With r²SCAN+rVV10, we obtain for GeO₂ (Pnnm, no. 58) a V/N of 10.2 A^3/atom. As measured, GeO2 (P42/mnm) has a volume of 9.20 Å³/atom (diffraction).
With DFT (r2SCAN), we obtain for NiRhAl₄ intermetallic (Pmn2₁, no. 31) a calculated density of 5.44 g/cm^3, a decomposition energy (negative if stable) of 57 meV/atom, a cohesive energy per atom of 4.75 eV atom⁻¹ and an electronic DOS g(EF) of 0.19 per eV per atom.
With DFT (r2SCAN), we obtain for ScFeH7 (R3m) a magnetic moment of 0.00 μ_B/atom.
With r²SCAN+rVV10, we obtain for Ac₅SbSe₄ (P6₃/mmc, no. 194) a calculated density of 7.94 g/cm^3 and a cohesive energy per atom of 5.28 eV atom⁻¹.
With DFT (r2SCAN), we obtain for LaIrZn intermetallic (P-62m, no. 189) a magnetic moment of 0.00 μ_B/atom.
Calculations on Ba3Au2O6 (Pmmm) with r²SCAN+rVV10 yield a calculated density of 7.61 g/cm^3 and a cohesive energy per atom of 4.73 eV atom⁻¹.
Calculations on the copper titanium fluoride CuTiF₆ (P4/mmm, no. 123) with r²SCAN+U yield a calculated density of 3.06 g/cm^3 and an electronic DOS g(EF) of 0.271 per eV per atom.
Calculations on the rubidium rhenium oxide RbReO₄ (I4₁/a, no. 88) with r²SCAN+rVV10 yield a shear modulus G of 12 GPa and a modulus of elasticity of 30 GPa.